Simulation summary

Q: What does GGA-PBEsol give for Sn3SeTe2 in I4/mmm (under 4 GPa)?
A: The volume is 27.6 Å³/atom.

Task: estimate the GGA-PBEsol result for fluorite-type SnO2.
Answer: volume 11.0 Å³/atom
In the lab, SnO2 (P42/mnm) shows a volume of 11.91 Å³/atom (diffraction).

Task: estimate the HSE06 result for Mn5CoIn6 in Immm (remark: doubtful).
Answer: volume 22.0 Å³/atom

Q: What does PET-OMat-S (machine-learned potential) give for Sn2C5Si in Pmm2?
A: The volume is 13.1 Å³/atom.

Task: estimate the SevenNet-l3i5 (machine-learned potential) result for NbCo6Ni5 in Cmmm.
Answer: volume 11.4 Å³/atom

Task: estimate the GGA-PBEsol result for RuFeCoGa in P42/mmc.
Answer: volume 12.2 Å³/atom

Task: estimate the PET-OMat-S (machine-learned potential) result for the Pd-Cu-Au-In compound Pd6CuAuIn2 in P-1.
Answer: volume 16.2 Å³/atom

Task: estimate the GGA-PBEsol result for Cs3NaO8 in C2/m.
Answer: volume 19.8 Å³/atom

Q: What does r²SCAN give for SrCdO2 in P4/mmm?
A: The volume is 15.2 Å³/atom.

Q: What does r²SCAN give for Ta4MgC2As in P-6m2?
A: The volume is 15.0 Å³/atom.

Q: What does PET-OMAD-S (machine-learned potential) give for cubic double perovskite Sr2AlTaO6 ((110) plane strained biaxially by +1.5%)?
A: The volume is 12.0 Å³/atom.

Task: estimate the AM05 result for CaO in Pm-3m (at 6 GPa).
Answer: volume 11.6 Å³/atom
As measured, CaO (Fm-3m) at ambient pressure has a volume of 13.91 Å³/atom (diffraction).